Simulation summary

hybrid DFT (HSE06) run on monoclinic Rb₂CdZn₂S₄ in #12, (010)-oriented surface, t_film = 5.8 Å finished: ionization energy = 4.20 eV
optB86b-vdW+SOC run on cubic Cr₂Pt₆B in #225, (111)-oriented surface, t_film = 4.6 Å finished: maximum local spin moment = 3.175 μB, magnitude of the largest atomic orbital magnetic moment = 0.137 μB
WC run on In₂Ga₂Se₃Te, two-dimensional structure (remark: doubtful) finished: electron affinity χ = 4.55 eV
hybrid DFT (HSE06) run on Ti4Ir3 in P63/m finished: density of electronic states g(E) within roughly 0.4 eV on either side of the Fermi level = 0.443 states/eV per atom
rVV10 run on monoclinic Sb₂SSeTe in #12 finished: lowest Γ-point phonon frequency excluding acoustic modes (imaginary reported as negative) = 40.71 cm^-1
r²SCAN+D3(BJ)-ATM run on In5Ga3Te4Se4 in Cm finished: atomic volume = 29.8 Å3/atom
DFT-LDA run on tetragonal MgAl₂S₄ in #121 finished: computed band gap = 2.72 eV; vs experiment: MgAl2S4 (Pnma): band gap 4.33 eV (single crystal, 13 K, optical absorption)
v2-sregTM run on rhombohedral Ti₃Rh₄Au in #166 finished: density of electronic states g(E) within roughly 0.2 eV on either side of the Fermi level = 0.726 states/eV per atom
TM run on tetragonal Ti₂Rh₂Ni₂GaAl in #115, neutral Al on the Ga site (Al_Ga), 32-atom supercell finished: density of electronic states g(E) within roughly 0.4 eV on either side of the Fermi level = 0.842 states/eV per atom
DFT (r2SCAN) run on Y4AsSe3 in Cmmm, I substituting for Se (site 1 of 2), 1 in 12 finished: ΔE_sub = 2.49 eV
MACE-MPA-0 (machine-learned potential) run on monoclinic Gd₂SCl₄ in #15, (001)-oriented surface, t_film = 10.3 Å finished: surface energy γ = 0.51 J/m2
DFT (r2SCAN) run on orthorhombic Hf₅NbRu₆ in #71, neutral vacancy on the Ru sublattice (V_Ru) (next to 6 Hf and 2 Nb), 24-atom cell, chemical potentials of the pure elements finished: E_f = 1.94 eV